Formula  Symmetry  System  lab value  Method  Result
hexagonal AsI₃  P6₃  constrained to the PI₃ lattice  -  PET-OMat-S+D3(BJ) (machine-learned potential)  lowest optical phonon at the zone centre (negative if imaginary) 34.17 cm⁻¹
tetragonal Lu₂NiGa₈  P4/mmm  -  -  PBE  net moment 0.00 μB/atom
hexagonal Tm₂NiSi₃  P6/mmm  -  -  PBE  energy of formation -0.82 eV/atom
tetragonal LaYGa₂O₆  P4/mmm  2 GPa  -  PBEsol  change in volume -0.979 %
MgAg2  C2/m  -  -  PBE  shortest distance from Ag to another atom 2.877 Å
CoSi2  P6/mmm  -  CoSi2 (Fm-3m): volume 12.87 Å³/atom (diffraction)  SevenNet-l3i5 (machine-learned potential)  volume 11.5 Å³/atom
Hf2ZrMoN4  P2/m  -  -  r2SCAN+rVV10  density of states within about 0.2 eV of the Fermi level 0.234 states/eV per atom
rhombohedral HfTi₂Nb₂N₅  R3m  -  -  r2SCAN  volume 10.4 Å³/atom